Computed values

AgZrNO (space group P4/mmm, No. 123); r2SCAN-L; mean atomic volume 12.4 Å³ per atom
LiGa2PSe2 (space group I-4m2, No. 119); hybrid DFT (HSE06); E_onset (α = 10 μm⁻¹) 3.496 eV; reflectance at 589 nm 21.15 %; optical constant n at 589 nm 2.703; k at 589 nm 0.000; optical constant n at 193 nm 2.433; k at 193 nm 1.913
CaMgPd2Si2 (space group P-3m1); DFT (r2SCAN); formation energy -0.69 eV/atom
MnB2 (space group P6/mmm, No. 191); r2SCAN+SOC; DOS within ~0.4 eV of EF 0.135 states/eV per atom; largest single-site spin moment (m_max) 2.835 μB; highest atom-resolved orbital moment mL in absolute value 0.006 μB [measured: ordered moment = 2.6 μB (for Mn, 77 K)]
VPt4S3Se7 (space group P3m1, No. 156); rev-vdW-DF2; net magnetization 0.08 μB per atom
In4AlAsSb4 (space group R3m), -1% biaxial strain in the (0001) plane; vdW-DF; theoretical band gap 0.00 eV
MgCd5Se6 (space group C222); DFT (r2SCAN); mean atomic volume 28.4 Å³ per atom
Ca2Ni3Ga (space group R-3m); SevenNet-l3i5 (machine-learned potential); minimum optical phonon frequency ω_min at the Γ point (imaginary modes negative) 72.21 1/cm
C24H12 (space group P2_1/c, No. 14); r2SCAN+D3(BJ) (remark: doubtful: two programs disagree under rVV10); lattice parameter b 4.637 Å [measured: a = 10.085, b = 4.691 Å (single crystal, 295 K, single-crystal X-ray diffraction, on the paper's own axes)]
ordered HfTe0.5Se0.5 (space group P-6m2, No. 187); SevenNet-l3i5 (machine-learned potential); minimum optical phonon frequency ω_min at the Γ point (imaginary modes negative) 87.70 1/cm
TiNi3 (space group R-3m, No. 166); revTPSS; theoretical band gap 0.00 eV
ferroelectric LiNbO3 (space group R3c, No. 161); DFT (PBEsol); minimum optical phonon frequency ω_min at the Γ point (imaginary modes negative) 148.2 1/cm; mean electronic dielectric constant ε∞ 5.483; static refractive index n(0) averaged over directions 2.342; optical birefringence (extraordinary minus ordinary) -0.036 [measured: electronic permittivity = 4.5 (single crystal, at 1060 nm, square of refractive index at 1.06 um), refractive index = 2.29 (at 600 nm), size of the birefringence = 0.09 (single crystal, at 589 nm)]
KIrS2 (space group P-3m1, No. 164); DFT (r2SCAN); θD^el 326.6 K
Si7C6Ge (space group R3m); r2SCAN-L (remark: doubtful: it includes the strain energy of another functional's geometry); formation energy -0.10 eV/atom
PbZn5Se2Te4 (space group P3m1, No. 156), on the lattice of HgZn5Se2Te4; PBEsol0; theoretical Eg (direct) 2.284 eV
Co3Pt3Cu (space group Cm, No. 8); hybrid DFT (HSE06); theoretical band gap 0.00 eV
PdPt2Sb2 (space group R-3m), +2% uniaxial strain along [11-20]; SG4; mean atomic volume 19.4 Å³ per atom
W2B (space group I4/mcm, No. 140), -2.25% uniaxial strain along [001], other dimensions held; hybrid DFT (HSE06); theoretical band gap 0.00 eV [measured: unstrained W2B (I4/mcm): band gap = 0 eV (a metal, no gap)]
NbHfPt2S8 (space group C2/m, No. 12); rev-vdW-DF2; DOS within ~0.4 eV of EF 0.244 states/eV per atom
TaWMo2C4 (space group P3m1, No. 156), at 4.5 GPa; DFT (LDA); DOS within ~0.2 eV of EF 0.343 states/eV per atom
Cs2Rb2KCuSb2 (space group R-3m), -2% biaxial strain in the (10-10) plane; hybrid DFT (HSE06); lattice parameter a 6.371 Å; c lattice constant 28.41 Å; density ρ 3.983 g cm⁻³; average nearest-neighbor distance ⟨dNN⟩ 3.248 Å; shortest K–X distance (X in the first shell) 3.895 Å; first-shell K bond distance (max.) 4.425 Å
NiAs-type ZrTe (space group P63/mmc); hybrid DFT (HSE06) (remark: doubtful); mean Fermi speed 4.463 10⁵ m/s
Mg4Sc5Ni (space group P4/mmm, No. 123), -1% uniaxial strain along [001]; vdW-DF-C09; DOS within ~0.2 eV of EF 0.998 states/eV per atom; energy relative to the unstrained structure 0.232 meV per atom; tension-positive uniaxial stress -0.322 GPa
B2 VRu (space group Pm-3m, No. 221), started as CsCl type; DFT (r2SCAN); formation energy -0.29 eV/atom